Computed values

rhombohedral Pb2SSe (R-3m), (11-20) slab, 8.5 Å film by HSE06 -> theoretical E_gap 1.79 eV; vs experimental value: bulk PbS0.5Se0.5 (alloy, Fm-3m): band gap 0.33 eV (300 K)
lithium-intercalated graphite (LiC6), under -3% of biaxial strain in the (0001) plane by PBEsol (remark: doubtful) -> electronic density of states near the Fermi level (within about 0.4 eV) 0.166 states/eV per atom
C49-TiSi2, (001) slab, 8.9 Å film by PBEsol -> workfunction 4.55 eV; vs experimental value: TiSi2 (Fddd): work function 4.53 eV (photoemission in ultrahigh vacuum)
orthorhombic Cu2SrO3 (Pmmn), (100) slab, 4.0 Å film by r2SCAN -> ionization energy 4.48 eV
monoclinic Si4Ge3Sn (Pm), neutral point defect Si_{i}, under +0.75% of biaxial strain in the (100) plane (on the ordered crystal's own axes), 32-atom cell, from the pure elements by PBEsol (remark: doubtful: it includes the strain energy of another functional's geometry) -> E_f 2.47 eV
trigonal Ga3Ni2 (P-3m1), (0001) slab, 14.8 Å film by PBE -> electronic density of states near the Fermi level (within about 0.2 eV) 0.291 states/eV per atom
rhombohedral AlInPSb (R3m), (11-20) slab, 4.2 Å film by r2SCAN (remark: doubtful: it includes the strain energy of another functional's geometry) -> E_surf 0.37 J m-2
orthorhombic NiCoSi (Pnma), (001) slab, 10.5 Å film by PBE -> electronic density of states near the Fermi level (within about 0.2 eV) 0.993 states/eV per atom
Zr4Ru2N (Fd-3m), neutral Zr vacancy (6-fold site), 28-atom cell by r2SCAN -> theoretical energy of the lowest unoccupied state relative to the highest occupied state 0.000 eV
hexagonal IrMn3 (P63/mmc), neutral point defect Ir_{Mn}, 24-atom cell, Ir-rich by LDA (remark: doubtful: the run may have ended in a false, metastable or unconverged electronic or spin state) -> E_f -0.31 eV
Zr2Si (I4/mcm) by LDA -> electronic density of states near the Fermi level (within about 0.2 eV) 0.543 states/eV per atom
Li4Au2GaP (Cm) by PET-OMat-S (machine-learned potential) -> volume per atom 14.7 Å3/atom
trigonal GaInCu2O4 (P-3m1), neutral point defect O_{i}, 32-atom cell, from the pure elements by PBEsol -> E_f -0.28 eV
cubic NiVP (F-43m) by PBEsol -> volume per atom 13.0 Å3/atom
Ti2Co3Al3 (R3m), (11-20) surface, 5.5 Å film by PBEsol -> electronic density of states near the Fermi level (within about 0.2 eV) 0.973 states/eV per atom, DOS spin polarization near E_F -17.71 %, largest on-site spin moment 1.839 Bohr magnetons
Be3ZnSTeSe2 (Cm), (010) surface, 3.8 Å film by HSE06@PBE -> electron affinity 3.45 eV
tetragonal SiS2 (P42/nmc), free-standing 2D crystal, 3 layers by r2SCAN+D3(BJ) -> electron band mass 0.27 m_e
Ba4SeS3 (Pm-3m) by PBE -> low-frequency dielectric constant 15.9
Ti2Ni2SiGe (Pmn21) by PBE -> ΔH_f -0.76 eV per atom
trigonal PtSeTe (P3m1), (11-20) slab, 9.8 Å film by PBEsol -> workfunction 4.75 eV
willemite-II Si3N4 (I-43d), point defect C_{N}, 1 in 16 by PBEsol -> energy of substitution 3.42 eV
Cd3SeTe2 (P3m1), neutral Cd-on-Se antisite, 24-atom cell, from the pure elements by revPBE (remark: doubtful: it includes the strain energy of another functional's geometry) -> E_f 2.83 eV
orthorhombic Li6Cl4IBr (Cmmm) by PBEsol+D3(BJ) -> volume per atom 17.8 Å3/atom
tetragonal AlScN2 (P4/mmm), (110) slab, 12.8 Å film by LDA -> E_surf 1.27 J m-2